Calculated properties

Task: estimate the r2SCAN result for MgMn₅O₇F (R3m, No. 160).
Answer: largest spin moment on one atom 4.520 μB

Task: estimate the PBE result for CoCu₄Si₃ (P-31m, No. 162).
Answer: largest spin moment on one atom 0.000 μB

As measured, unstrained La2NiO4 (phase not stated) has an ordered moment of 1.68 μB (for Ni, neutron diffraction).
Q: What does PBEsol give for La₂NiO₄ (Fmmm, No. 69) (shear strain of +6.75% between the [001] and [110] directions)?
A: The largest spin moment on one atom is 1.154 μB, the energy relative to the unstrained cell is 12.90 meV/atom and the shear stress is 4.709 GPa.

In the lab, BaMnO3 (P63/mmc) shows an ordered moment of 1.31 μB (for Mn, 1.7 K, neutron powder diffraction).
Task: estimate the AM05 result for 2H-BaMnO3 (P63/mmc) (spins ferromagnetic).
Answer: largest spin moment on one atom 2.454 μB

Task: estimate the PBE+U result for NaLa₄FeO₈ (Cmmm, No. 65).
Answer: largest spin moment on one atom 4.240 μB

Q: What does r2SCAN give for LiYCr₃O₈ (P3m1, No. 156)?
A: The largest spin moment on one atom is 2.190 μB.

Experiment gives unstrained CrBr3 (rhombohedral layered, R-3) an ordered moment of 2.74 μB (for Cr, 6 K, neutron powder diffraction).
Q: What does rev-vdW-DF2 give for CrBr3 (R-3) (-1% uniaxial strain along [1-100])?
A: The largest spin moment on one atom is 2.902 μB, the energy relative to the unstrained cell is 0.495 meV/atom and the uniaxial stress, positive in tension is -0.556 GPa.

When Ni2GeO4 (cubic, Fd-3m) is measured, the ordered moment is 2.2 μB (for Ni, 4.2 K).
Task: estimate the mBJ result for Ni2GeO4 (Fd-3m) (spins alternating (001) planes).
Answer: largest spin moment on one atom 1.780 μB